compound & space group & case & method & remark & result & experiment \\
\hline
Y8FeSb3Se4 & R-3m & - & PBEsol+DMFT & - & largest paramagnetic-state d-shell local moment at long times 0.417 μB; largest instantaneous d-shell moment m_inst 1.782 μB; quasi-particle mass in units of the bare band mass 1.085 & - \\
V7Ru & Im-3m & - & HISS & - & DOS within ~0.4 eV of EF 1.034 states/eV per atom & - \\
ordered In1.5Al1.5NAs2 & P3m1 & - & r2SCAN & - & DOS within ~0.4 eV of EF 0.054 states/eV per atom & - \\
Cu2HgGeS3Te & Cm & (010) slab, t_film = 4.0 Å & BEEF-vdW & - & E_vac − E_VBM 5.87 eV & - \\
Fe4Pt & I4/m & Co_Pt center, on 1 of 5 sublattice sites & HSE06 & doubtful: it includes the strain energy of another functional's geometry & substitutional energy 0.33 eV & - \\
Rb2CdSnTe4 & I-42m & (100) slab, t_film = 8.8 Å & r2SCAN & - & electron affinity 3.90 eV & - \\
LaAt3 & Cmcm & - & PET-MAD-S 1.6+D3(BJ) (machine-learned potential) & - & lowest zone-center optical phonon frequency (negative if imaginary) 28.27 cm⁻¹ & - \\
Bi2SSeTe & Pm & - & HSEsol & - & calculated band gap Eg 0.73 eV & - \\
Ge3Se4 & C2/m & - & r2SCAN & - & average volume per atom 23.0 Å³ per atom & - \\
Cs2LiDyBr6 & P4/mmm & - & r2SCAN & - & max. atomic spin moment ms 4.799 μB & - \\
PtTeSe4 & - & Pt_Se^0 center (next to 2 Pt and 1 Te) in a sheet, 36-atom supercell, elemental reference states & r2SCAN & - & defect formation energy 1.48 eV & - \\
scheelite-type CaMoO4 & I4_1/a & K_Ca center, on 1 of 4 sublattice sites & r2SCAN & - & length of lattice vector a 5.299 angstrom; lattice constant c 11.55 angstrom; average bond length at the dopant site (8 nearest neighbors) 2.624 angstrom; lattice volume change on a per-atom basis 4.364 % & - \\
InGa4As2Sb3 & R3m & - & PBEsol & without LO-TO splitting & highest optical phonon frequency at Γ 250 cm⁻¹ & - \\
PtCu2Al2 & P3m1 & neutral Cu-on-Al antisite (9-fold site), 30-atom cell, from the pure elements & PBEsol & - & defect formation energy 1.14 eV & - \\
Ti2Sn3S4Se6 & Cm & sheet, 2 layers & vdW-DF-cx & - & E_vac − E_VBM 5.93 eV & - \\
Zr6FeAs2 & P-62m & - & PBEsol & - & DOS within ~0.4 eV of EF 0.890 states/eV per atom & - \\
La4AsTe3 & R-3m & (10-10) slab, t_film = 5.1 Å & PBEsol & - & work function 3.05 eV & - \\
La2FePd3As4 & C222 & Li_Pd center (4-fold site), on 1 of 9 sublattice sites & r2SCAN & not the ground state & DOS within ~0.4 eV of EF 0.432 states/eV per atom; DOS spin polarization near EF -22.28 %; total spin magnetic moment of the cell 8.387 μB; max. atomic spin moment ms 2.854 μB & - \\
Sr2PdGa10 & I4/mmm & (101) slab, t_film = 12.9 Å & r2SCAN & - & average distance from each atom to its closest neighbor 2.683 angstrom; z_max − z_min of the slab's atomic positions 12.38 angstrom; smallest interatomic separation 2.510 angstrom & - \\
KCaBr3 & R-3 & (10-11) slab, t_film = 12.5 Å & PBEsol & - & calculated band gap Eg 4.18 eV & - \\
Au3Ag2 & I4/mmm & (110) slab, t_film = 8.1 Å & r2SCAN+SOC & - & work function 4.68 eV & - \\
Rb3Bi & - & (110) film, about 10 Å thick & LDA & doubtful & work function 2.85 eV & - \\
Ta4CN3 & P-6m2 & (11-20) slab, t_film = 5.9 Å & HSE06 & - & work function 4.48 eV & - \\
Ga2Se3 & C2/m & - & r2SCAN+D3(BJ) & - & average volume per atom 25.1 Å³ per atom & Ga2Se3 (Cc): volume = 24.56 Å³/atom (diffraction) \\